First-principles data

| Compound | Symmetry | System | experiment | Functional | Remark | Bulk modulus [GPa] |
|---|---|---|---|---|---|---|
| intermetallic MgPt₂ | Pnma | - | - | EAM (force field) | - | 149 |
| niobium molybdenum carbide (Nb₃MoC₄) | I4/mmm | on the lattice of Zr3MoC4 | - | DFT (PBEsol) | - | 207 |
| ordered Mg₀.₂₅Cd₀.₅Zn₀.₂₅Se | P1 | - | - | PET-OMAD-S+D3(BJ) (machine-learned potential) | - | 56 |
| intermetallic PuIn₂ | Fd3̄m | - | - | r2SCAN meta-GGA | - | 62 |
| Li2Ta2Se3S | P3m1 | - | - | PET-OMAD-S (machine-learned potential) | - | 74 |
| Y2Zr2Rh3 | R-3m | - | - | MACE-MPA-0 (machine-learned potential) | - | 96 |
| SrIrIn | Pnma | - | - | DFT (PBEsol) | - | 81 |
| NaAuSe | Cmcm | - | - | PET-MAD-S 1.6 (machine-learned potential) | - | 20 |
| intermetallic Ti₃Mo₂Al | P4/mmm | - | - | MACE-MPA-0 (machine-learned potential) | - | 144 |
| SrCd4Ge3 | P4/mmm | - | - | SevenNet-0 (machine-learned potential) | - | 47 |
| intermetallic IrCo₅Ag₂ | Amm2 | - | - | MACE-MPA-0 (machine-learned potential) | - | 154 |
| palladium germanide (PdGe) | P6₃/mmc | - | - | HSE06 hybrid DFT | - | 137 |
| intermetallic Mo₃V₂ | P4/mmm | - | - | SevenNet-l3i5 (machine-learned potential) | - | 252 |
| Zr₆SiSb₂ | P6̄2m | - | - | DFT (PBEsol) | - | 126 |
| ordered MgS₀.₂₅Se₀.₂₅Te₀.₅ | P4̄m2 | - | - | SevenNet-l3i5 (machine-learned potential) | - | 38 |
| Sn₄C₂AsSe | P6̄m2 | - | - | MACE-MPA-0 (machine-learned potential) | - | 95 |
| gray tin (Sn) | - | - | bulk modulus = 42.6 GPa (α (diamond cubic)) | DFT (PBEsol) | - | 42 |
| potassium silver carbide (KAgC₂) | P4₂/mmc | - | - | r2SCAN meta-GGA | - | 28 |
| intermetallic Pd₈Li | I4/mmm | - | - | GFN1-xTB (tight binding) | - | 126 |
| hafnium platinum silicide (Hf₂PtSi₂) | C2/m | on the lattice of Hf2NiSi2 | - | DFT (PBEsol) | - | 230 |
| intermetallic CoPt₂Pd | P4/mmm | - | - | DFT (PBEsol) | - | 249 |
| intermetallic MnZn₂ | Pmn2₁ | - | - | SevenNet-l3i5 (machine-learned potential) | - | 93 |
| SmCo3B | Pm-3m | on the lattice of SmRh3B | - | SevenNet-l3i5 (machine-learned potential) | - | 41 |
| intermetallic MgHfZrAg | P4mm | - | - | PET-MAD-S 1.6 (machine-learned potential) | - | 70 |
| intermetallic Pt₈Ni | I4/mmm | - | - | EAM (force field) | - | 281 |
| 3R-AgGaO₂ | - | - | bulk modulus = 172 GPa (delafossite, powder, high-pressure X-ray diffraction) | PET-OMat-S (machine-learned potential) | - | 130 |
| intermetallic Ba₅CuZn₄ | P4/mmm | - | - | r2SCAN meta-GGA | - | 23 |
| RbNa₂Au₃BiAs | R3m | - | - | SevenNet-0 (machine-learned potential) | doubtful: it relaxed to a cell whose proportions differ from the given one's by over 8% | 17 |
| titanium telluride (TiTe₃) | P4/mmm | - | - | r2SCAN meta-GGA | - | 56 |
| PuSe | Pm-3m | - | PuSe (Fm-3m): bulk modulus = 98 GPa (high-pressure experiment) | DFT (PBEsol) | - | 83 |
| ordered Hg₀.₅Zn₀.₅Se₀.₅Te₀.₅ | R3m | - | - | Stillinger-Weber (force field) | - | 53 |
| intermetallic Y₅ScPt₃Pd₃ | Imm2 | - | - | MACE-MPA-0 (machine-learned potential) | - | 97 |